## RuCuAl₁₂ (Amm2)
r2SCAN results
volume: 15.5 Å³/atom

## ZnSnO₂ (P4mm)
PBE+D3(BJ) results
remark: doubtful
volume: 16.8 Å³/atom

## Ge2CrWTe6, sheet
PBE results
density of states within about 0.2 eV of the Fermi level: 0.465 states/eV per atom
spin polarisation near the Fermi level: 51.85 %
largest spin moment on one atom: 2.792 μB

## Cd₂LiGe (F4̄3m)
PBE results
volume: 20.0 Å³/atom

## ordered Sn₀.₂₅Ge₀.₂₅Si₀.₅O₂ (P1)
PBE results
calculated band gap: 2.97 eV

## GaAs (P6₃/mmc), under 4 GPa pressure
PET-OMat-S (machine-learned potential) results
volume: 18.8 Å³/atom
measured: GaAs (F-43m) at ambient pressure: volume = 22.59 Å³/atom (diffraction)

## GeSc2Te4 (Cccm)
RPBE results
volume: 31.0 Å³/atom

## ordered Ge₀.₇₅Si₀.₂₅O₂ (P2), under uniaxial strain of +4.5% in the [100] direction
PBEsol results
calculated band gap: 1.85 eV